Computed values

DFT (LDA) gives an ultrathin sheet of α-germanium(II) sulfide (2 ML) an electron affinity χ of 3.9 eV. As measured, GeS (Pnma) has an electron affinity of 4.11 eV (photoemission ionisation energy minus band gap).

r2SCAN+D3(BJ) predicts that a Va<sub>Ag</sub> (q = 0) center (site 2 of 8) in Au-Ag compound AuAg<sub>2</sub> (space group Cm, monoclinic) (in the gold-rich limit, using a cell of 36 atoms) (remark: doubtful: it includes the strain energy of another functional's geometry) has a formation energy of 0.8 eV.

PBE+D3(BJ) predicts that zinc-blende CdSe (space group F-43m) has a computed energy band gap of 0.5 eV. Experimentally, it has a band gap of 1.67 eV (zincblende).

PET-OMat-S+D3(BJ) (machine-learned potential) predicts that the yttrium zinc sulfide Y<sub>2</sub>ZnS<sub>4</sub> (space group Fd-3m, cubic) has a formation energy of -1.8 eV/atom.

GFN1-xTB (tight binding) predicts that CSi<sub>11</sub> (space group Pmm2, orthorhombic) has an average volume per atom of 20 Å³ per atom.

DFT-PBE predicts that a Pb<sub>Al</sub> center (site 5 of 8) in Al<sub>8</sub>N<sub>5</sub>P<sub>3</sub> (space group P3m1, trigonal) (x_Pb = 4.17%) has a N(E) within ~0.4 eV of E<sub>F</sub> of 0.059 states/eV per atom.

DFT-r2SCAN predicts that a (0001)-oriented surface of quartz (silicon(IV) oxide) (space group P3<sub>2</sub>21, trigonal) (5.4 Å thin film) has a surface energy per unit area of 2.6 J/m^2. Measurements on SiO2 (quartz, P3121) find a mean surface energy of 0.78 J/m² (powder).

DFT-HSE06 gives Mg<sub>4</sub>SSe<sub>3</sub> (space group R3m, rhombohedral) a computed minimum direct band gap of 3.809 eV.

DFT (LDA) gives a (10-10)-oriented surface of 4H-carborundum (H-terminated 10.7 Å slab) a VBM depth below vacuum of 5.1 eV.

HSE06@PBE predicts that the (110) surface of AlSb (space group F-43m) (4.4 Å film) has a computed energy band gap of 2.0 eV. When bulk AlSb (zincblende, F-43m) is measured, the band gap is 1.65 eV.

DFT-r2SCAN gives Ag substituting for Cu in Pt2CuAl (space group P4/mmm) (25% Ag) a N(E) within ~0.4 eV of E<sub>F</sub> of 0.212 states/eV per atom.

DFT-PBEsol predicts that the zinc indium aluminum oxide ZnInAlO<sub>4</sub> (space group Imma, orthorhombic) has a computed energy band gap of 2.1 eV.